First-principles data

- CrN4Ta2Ti (R3m, rhombohedral): GGA-PBEsol density 11.10 g/cm³, mean distance to the nearest neighbour 2.114 Å, lattice constant a 3.028 Å, lattice constant c 29.27 Å, mean distance from the Ta site to its 6 nearest neighbours 2.172 Å
- Sc2CoGaGe (C2/m): r²SCAN density 5.667 g/cm³, mean distance to the nearest neighbour 2.534 Å, lattice constant a 9.811 Å, lattice constant b 4.004 Å, lattice constant c 9.687 Å, β of the conventional cell 116.2 °
- C3Nb2Ru2 (C2/m, monoclinic): r²SCAN density 8.434 g/cm³, mean distance to the nearest neighbour 2.089 Å, lattice constant a 10.32 Å, lattice constant b 3.227 Å, lattice constant c 5.216 Å, β of the conventional cell 105.9 °
- La4Ni8AgPdSb6 (I-42m): r²SCAN density 8.357 g/cm³, mean distance to the nearest neighbour 2.672 Å, lattice constant a 6.222 Å, lattice constant c 20.23 Å, mean distance from the Pd site to its 4 nearest neighbours 2.515 Å
- Bi2SnZr3 (Cmcm, orthorhombic): r²SCAN density 8.967 g/cm³, mean distance to the nearest neighbour 2.934 Å, lattice constant a 3.847 Å, lattice constant b 10.83 Å, lattice constant c 14.41 Å, mean distance from the Sn site to its 7 nearest neighbours 2.991 Å
- body-centered cubic Ni: GGA-PBEsol density 9.321 g/cm³, mean distance to the nearest neighbour 2.386 Å, lattice constant a 2.755 Å, shortest distance from Ni to another atom 2.386 Å; vs observed: Ni (Im-3m): a = 2.82 Å (film, 3.5 nm, grazing-angle XRD); Ni (fcc, Fm-3m): density = 8.9 g/cm³ (298 K)
- Ge2PtTi6 (P-62m, hexagonal): r²SCAN density 7.051 g/cm³, mean distance to the nearest neighbour 2.631 Å, lattice constant a 7.190 Å, lattice constant c 3.301 Å, mean distance from the Pt site to its 9 nearest neighbours 2.666 Å
- GdP2Y (R-3m, rhombohedral): GGA-PBEsol density 5.739 g/cm³, mean distance to the nearest neighbour 2.812 Å, lattice constant a 3.980 Å, lattice constant c 19.50 Å, mean distance from the P site to its 6 nearest neighbours 2.814 Å
- Ti2CdCl4 (C2/m): GGA-PBEsol density 3.466 g/cm³, mean distance to the nearest neighbour 2.532 Å, lattice constant a 18.45 Å, lattice constant b 3.140 Å, lattice constant c 5.807 Å, β of the conventional cell 94.64 °
- PbZn5Te6 (P3m1): r²SCAN density 5.793 g/cm³, mean distance to the nearest neighbour 2.685 Å, lattice constant a 4.351 Å, lattice constant c 22.72 Å, mean distance from the Te site to its first shell of neighbours 2.658 Å
- AlO4Ta (P2_1/c, monoclinic): r²SCAN density 7.454 g/cm³, mean distance to the nearest neighbour 1.890 Å, lattice constant a 6.980 Å, lattice constant b 4.885 Å, lattice constant c 7.229 Å, β of the conventional cell 100.5 °; vs observed: AlO4Ta (alumotantite, Pbcn): density = 7.47 g/cm³
- HgMgPb2Te4 (Cmmm, orthorhombic): r²SCAN density 7.423 g/cm³, mean distance to the nearest neighbour 2.998 Å, lattice constant a 8.953 Å, lattice constant b 12.87 Å, lattice constant c 4.465 Å, mean distance from the Mg site to its 6 nearest neighbours 3.120 Å